DFT results

Crystal & Symmetry & Case & Functional & Remark & Result & lab value \\
\hline
palladium monoselenide & P63/mmc, No. 194 & - & AM05 & - & density of states N(E) averaged over approximately EF ± 0.2 eV 0.461 states/eV per atom; mean Fermi speed 4.856 10⁵ m/s & - \\
Na2CdSnSe4 & C2/m & (010) surface, 8.0 Å film & GGA-PBEsol & - & surface energy σ 0.3 J/m2 & - \\
MnNiCl4 & - & sheet & GGA-PBE & - & maximum local spin moment 4.616 Bohr magnetons & - \\
SnGeTiSiO8 & Imm2, No. 44 & P_O (next to 1 Ge, 1 Si and 1 Ti), 1 in 24 & RPBE & - & net μ_spin per cell 1 Bohr magnetons; maximum local spin moment 0.717 Bohr magnetons & - \\
BaLaCuBO5 & P4bm, No. 100 & - & r2SCAN meta-GGA & - & V/N 13 A^3/atom & volume = 12.96 Å³/atom (diffraction) \\
(001) hafnium titanate surface & P21, No. 4 & 5.1 Å film & GGA-PBE & - & electron affinity 1.7 eV & - \\
(11-20) CuPt-ordered In2PAs surface & - & 6.3 Å film & GGA-PBEsol & - & electron affinity 4.6 eV & - \\
(100) VCoSi surface & Pnma, No. 62 & 8.8 Å film & RPBE & - & vacuum work function 4.6 eV & - \\
In4PN3 & P-43m & Te substituting for P, 1 in 4 & r2SCAN meta-GGA & - & unit-cell parameter a 5.271 Å; mean distance between the dopant and its 4 nearest neighbours 2.699 Å; volume change per atom 2.446 % & - \\
Zn5Se2Te3 & R3m, No. 160 & - & Stillinger-Weber (force field) & - & elastic modulus C44 22.99 GPa & - \\
TaIrSi2 & Pmn21 & (100) surface, 6.2 Å film & GGA-PBEsol & - & theoretical band gap 0.0 eV & - \\
GaAl2AsSb2 & P1, No. 1 & neutral Al_i, 24-atom cell, from the pure elements & GGA-PBE & doubtful & formation enthalpy 1.6 eV & - \\
Cd2SSe & Pm, No. 6 & As_Se (site 2 of 4), 1 in 8 & r2SCAN meta-GGA & doubtful: it includes the strain energy of another functional's geometry & energy of substitution 2.3 eV & - \\
MgHfTa2O8 & C2, No. 5 & neutral v_Ta (site 1 of 2), 24-atom cell, from the pure elements & GGA-PBE & - & formation enthalpy 16.1 eV & - \\
InAl3Sb4 & Pmm2, No. 25 & neutral In_Al (site 2 of 2), 32-atom cell, from the pure elements & GGA-PBE & doubtful & formation enthalpy 0.2 eV & - \\
beta-tritin tetranitride & P63/m, No. 176 & - & GGA-PBEsol & - & elastic modulus C33 260.3 GPa; elastic modulus C44 32.70 GPa; ν_VRH 0.380; empirically estimated Vickers hardness 4.583 GPa; aggregate compressional wave velocity VP 5.137 km s⁻¹; polycrystalline shear wave velocity 2.262 km s⁻¹ & Sn3N4 (Fd-3m): Vickers hardness = 11 GPa (load 1 N) \\
MgZnSi2N4 & P21 & neutral N vacancy (site 1 of 4), 32-atom cell, from the pure elements & SevenNet-l3i5 (machine-learned potential) & - & formation enthalpy 5.5 eV & - \\
Nb4CN3 & Cm & neutral Nb vacancy (next to 3 C and 3 N), 24-atom cell, from the pure elements & GGA-PBE & - & formation enthalpy 4.0 eV & - \\
ZrCuSiAs & P4/nmm, No. 129 & neutral As_Cu, 32-atom cell & GGA-PBEsol & - & mean radial displacement of the defect's first coordination shell (positive outward) 0.100 Å; maximum change in position of a host atom 0.216 Å & - \\
(110) HfTi2N3 surface & I4/mmm, No. 139 & 4.3 Å film & PET-MAD-S 1.6 (machine-learned potential) & - & surface energy σ 1.5 J/m2 & - \\
(010) MgZnO2 surface & Cmmm, No. 65 & 3.9 Å film & PET-OMAD-S (machine-learned potential) & - & surface energy σ 3.3 J/m2 & - \\
iridium(IV) oxide & P42/mnm, No. 136 & P_O, 1 in 16 & GGA-PBE & - & density of states N(E) averaged over approximately EF ± 0.4 eV 0.482 states/eV per atom & - \\
(11-20) 2H-barium manganese trioxide surface & P63/mmc, No. 194 & 5.8 Å film & GGA-PBEsol & not the ground state & maximum local spin moment 2.646 Bohr magnetons & - \\
LuNi2Ge2 & I4/mmm, No. 139 & - & GGA-PBE & - & formation energy per atom -0.6 eV per atom & - \\
TaNb2WO8 & Cmm2, No. 35 & - & GGA-PBEsol & - & V/N 12 A^3/atom & - \\
(110) TiTaGe2Si2 surface & F222, No. 22 & 6.3 Å film & GGA-PBEsol & - & surface energy σ 2.0 J/m2 & - \\
akimotoite (MgSiO3) & R-3 & (0001) surface, 4.6 Å film & GGA-PBE & - & theoretical direct gap Eg,dir 3.366 eV & bulk MgSiO3 (enstatite, Pbca): band gap = 8.8 eV (300 K, normal-incidence specular reflectance) \\
AlInGa6P2As6 & Cm & - & PBE+D3 & - & mh* (harmonic average over directions) 0.087 m₀; alloy formation enthalpy from the Pm parent compounds InGa3PAs3 and AlGa3PAs3 1.371 meV/atom & - \\
(010) CoNiGe2 surface & Pmc21, No. 26 & 6.0 Å film & DFT-LDA & - & vacuum work function 4.4 eV & - \\
(10-10) MnPdGe surface & P-62m, No. 189 & 4.0 Å film & DFT-LDA & - & theoretical band gap 0.0 eV & - \\
ilmenite CdSnO3 & R-3 & - & HSE06 hybrid DFT & - & theoretical band gap 2.7 eV & band gap = 3.07 eV (ilmenite) \\
HfMoS4 & Pm & sheet, 1 layer & PBE+D3(BJ) & - & theoretical band gap 0.0 eV & - \\